Calculated properties

In2AlN2As in P3m1, #156 by PBEsol (remark: without LO-TO splitting) => highest optical phonon frequency at Γ 593 cm^-1
MoSSe, two-dimensional crystal by LAK (remark: doubtful) => VBM depth below vacuum 6.2 eV
TeMoO6 in P4mm, #99 by PBEsol (remark: doubtful) => volume per atom 14 Å3/atom
HfZrSi2O8 in I-4m2, #119, -1.5% biaxial strain in the (001) plane by PBEsol (remark: doubtful) => E_strained − E_unstrained 6.711 meV/atom
YScSi2O7 in C2, #5, +5.4% shear strain between [010] and [100] by HSE06 => calculated minimum vertical band gap 6.814 eV
RuNi2Si in Fm-3m, #225 by PBE => D_calc 8.578 g/cc, average nearest-neighbor distance 2.493 Å, cell length a 5.758 Å, average nearest-neighbor distance at the 8-coordinate Si site 2.493 Å
Sr2ZrSnO6 in I4/m, -2% biaxial strain in the (110) plane by rigid-ion Morse (force field) => E_strained − E_unstrained 13.39 meV/atom, average of the two in-plane principal stresses (tension taken as positive) -8.161 GPa
Sc2CS in R3m, #160 by PBEsol => formation enthalpy -0.8 eV/atom
YIn2GaN4 in I4/mmm, #139 by PET-OMAD-S (machine-learned potential) => formation enthalpy -0.4 eV/atom
Fe4Co in Fmmm, #69, -1% uniaxial strain along [010] by MACE-MPA-0 (machine-learned potential) => volume per atom 12 Å3/atom
BaLaCuBO5 in P4bm, +1.5% shear strain between [001] and [100] by PET-OMat-S (machine-learned potential) => E_strained − E_unstrained 0.370 meV/atom, stress in shear 0.585 GPa
TaNbVN3 in P-6, +2% biaxial strain in the (11-20) plane by PBEsol (remark: doubtful) => density of states within about 0.2 eV of the Fermi energy 0.204 states/eV per atom
fcc Co by LDA => ΘD (elastic) 558.9 K [experiment: Debye temperature 410 K (cubic)]
Na2InGa in F-43m, #216 by PBE (remark: doubtful) => min. optical phonon freq. at Γ (imag. as negative) 99.47 cm^-1
Mg3H4O5 in P-3m1, #164, +1% uniaxial strain along [1-100] by r2SCAN+rVV10 => me* 0.45 m0
Nb3CN2 in R32 by MACE-MPA-0 (machine-learned potential) => elastic modulus C44 74.91 GPa
SiGe in P63/mmc by PBE+SOC (remark: doubtful: it includes the strain energy of another functional's geometry) => formation enthalpy 0.4 eV/atom
NbOCl3 in P4_2/mnm, #136, at 1.5 GPa by r2SCAN+D3(BJ) => cell length a 10.57 Å, lattice constant c 3.780 Å, D_calc 3.383 g/cc, average nearest-neighbor distance 2.180 Å, minimum first-shell distance around O 1.905 Å, d_max from O to its first coordination shell 1.905 Å [experiment: NbOCl3 (P42/mnm) at ambient pressure: density 3.05 g/cm³; NbOCl3 (tetragonal, P42/mnm) at ambient pressure: a = 10.87, c = 3.96 Å]
Ti3TaAl8 in Imm2, #44, -1% biaxial strain in the (010) plane by PET-OMat-S (machine-learned potential) => E_strained − E_unstrained 2.082 meV/atom, average of the two in-plane principal stresses (tension taken as positive) -2.084 GPa
NbP in I41md, -3% biaxial strain in the (110) plane by PBE => perpendicular strain ε⊥ along the (110) normal 1.362 %
La2Y2Lu2O9 in P3m1, #156, +2.4% uniaxial strain along [0001], other dimensions held by HSEsol => calculated energy band gap 5.1 eV
YCr2Fe10 in Immm, #71 by PBE => formation enthalpy 0.0 eV/atom
Cu in I4/mmm, #139 by PBEsol => density of states within about 0.2 eV of the Fermi energy 0.310 states/eV per atom, average band velocity magnitude at EF 10.81 10⁵ m/s
BaSnZr2O6 in P4/mmm, #123, at 2 GPa by MACE-MPA-0 (machine-learned potential) => volume per atom 15 Å3/atom
Mn2FeO3 in P2/m, #10, -2.25% biaxial strain in the (001) plane, other dimensions held by MACE-MPA-0 (machine-learned potential) => E_strained − E_unstrained 14.37 meV/atom, average of the two in-plane principal stresses (tension taken as positive) -9.164 GPa
MgCd3S3Se in R3m, #160 by PBE => volume per atom 26 Å3/atom
HgCd4Te5 in I-4 by r2SCAN => hole effective mass (harmonic mean over directions) 0.161 m0
GeF4 in I4/mmm, at 2 GPa by r2SCAN+D3(BJ) => volume per atom 11 Å3/atom [experiment: GeF4 (I-43m) at ambient pressure: volume 16.50 Å³/atom (diffraction)]
CdMgTe2 in P3m1, #156, +0.8% biaxial strain in the (0001) plane by PBE+D3(BJ) => volume per atom 34 Å3/atom
Ge2NCl, two-dimensional crystal by HSE06@PBE => calculated minimum vertical band gap 1.827 eV
Sr2PdO3 in Immm, #71 by PBE => cell length a 3.586 Å, lattice parameter b 4.032 Å, lattice constant c 12.89 Å, D_calc 5.875 g/cc, average nearest-neighbor distance 2.189 Å [experiment: a = 3.544, b = 3.97, c = 12.84 Å (diffraction, on the paper's own axes), density 6.06 g/cm³ (X-ray density, X-ray powder diffraction)]
CdHgTe2 in P1 by HSE06@PBE => calculated minimum vertical band gap 0.809 eV